crystal, symmetry, case, expt., functional, remark, result
O8SiSrV2, No. 147, -, -, PET-OMat-S (machine-learned potential), -, B0 85 GPa
La2Pt2Sc, No. 127, "Zn(Pt), 1/12 substitution", -, MS0, -, average DOS within approximately ±0.4 eV of the Fermi level 0.995 states/eV per atom
VGeSb, P4/nmm, "(100) surface, 3.6 Å film", -, HSE06 hybrid DFT, doubtful: it includes the strain energy of another functional's geometry, specific surface energy 0.8 J m-2
Mg4NiCu2, R-3m, "(0001) surface, 7.0 Å film", -, HSE06 hybrid DFT, doubtful: it includes the strain energy of another functional's geometry, specific surface energy 0.8 J m-2
FeSSe(010), No. 14, 13.8 Å thick film, -, DFT (PBEsol), -, IP 5.0 eV
Ge2O5Sr, No. 15, "Ga(Ge) (6-fold site), 1/8 substitution", -, r2SCAN meta-GGA, -, total spin magnetic moment of the cell 1 μ_B; maximum site-projected spin moment 0.290 μ_B
AlGa2N3, No. 157, "Sn(Ga) (site 1 of 2), 1/12 substitution", "AlGa2N3 (alloy, P63mc): band gap = 4.09 eV (film, photoluminescence peak)", HSE06 hybrid DFT, -, calculated maximum gap around the Fermi energy 3.213 eV; calculated energy of the lowest unoccupied state relative to the highest occupied state 0.000 eV
Ruddlesden-Popper distrontium titanate, No. 139, "Sc(Sr), 1/10 substitution", "undoped Sr2TiO4 (I4/mmm): band gap = 3.52 eV (powder, 295 K, diffuse reflectance)", r2SCAN+D3(BJ), -, calculated maximum gap around the Fermi energy 2.814 eV; calculated energy of the lowest unoccupied state relative to the highest occupied state 0.000 eV
CsPbCl2Br, P4/mbm, "(100) surface, 7.7 Å film", "bulk CsPbCl2Br (alloy, Pnma): band gap = 2.88 eV", N12-SX, -, calculated minimum vertical band gap 3.751 eV
Se8SnTi2Zr, No. 12, -, -, r2SCAN-L, -, average DOS within approximately ±0.4 eV of the Fermi level 0.241 states/eV per atom
RhO2, Pa-3, "(110) surface, 10.2 Å film", -, r2SCAN meta-GGA, -, work function φ 5.7 eV
In8P3Sb5, No. 160, "neutral V(In) (site 8 of 8), 48-atom cell, chemical potentials of the pure elements", -, r2SCAN+D4+SOC, doubtful: it includes the strain energy of another functional's geometry, ΔEf 3.2 eV
LaCuS2, Pnma, "(100) surface, 14.3 Å film", -, DFT (PBEsol), -, specific surface energy 0.5 J m-2
Hf2NiZr(110), No. 123, 4.5 Å thick film, -, DFT (PBEsol), -, work function φ 4.0 eV
AgIrMo5Ti, No. 25, "Pb(Ag), 1/4 substitution", -, PET-OMAD-S (machine-learned potential), -, energy of substitution 0.1 eV
Ti2Nb2Mo2CoCu, P-4m2, -, -, optB88-vdW, doubtful: it includes the strain energy of another functional's geometry, energy relative to the composition-weighted average of TiNbMoCo and TiNbMoCu in their F-43m forms 12.51 meV/atom
VWRu, P4/nmm, "(100) surface, 4.5 Å film", -, DFT (PBEsol), -, specific surface energy 3.4 J m-2
Ge2Si5Sn7, No. 44, "Bi(Sn) (site 6 of 7), 1/14 substitution", -, WC, -, average DOS within approximately ±0.4 eV of the Fermi level 0.210 states/eV per atom
Zr3Ti3CoSe2, P-62m, "Cl substituting for Se, 25% Cl", -, r2SCAN meta-GGA, -, a 7.135 Å; c-axis length 3.492 Å; avg. dopant–NN distance (9 neighbors) 2.775 Å; ΔV_atom/V_atom -0.977 %
cadmium hexafluorozirconate (CdZrF6), No. 225, "(001) surface, 8.4 Å thick film", -, MACE-MPA-0+D3(BJ) (machine-learned potential), -, specific surface energy 0.4 J m-2
PtSbSe, Pmn21, "(010) surface, 20.7 Å film", -, HSEsol, doubtful: it includes the strain energy of another functional's geometry, specific surface energy 1.4 J m-2
GaGeSe, No. 166, "two-dimensional (2D) nanosheet, thickness 1 layer", -, PBEsol+D3(BJ), -, IP 4.9 eV
Pd6Sb2Si, No. 189, -, -, DFT (PBEsol), -, minimum optical phonon frequency ω_min at the Γ point (imaginary modes negative) 73.50 1/cm
La4Se5Y(001), No. 87, 6.0 Å thick film, -, DFT (PBEsol), -, work function φ 2.8 eV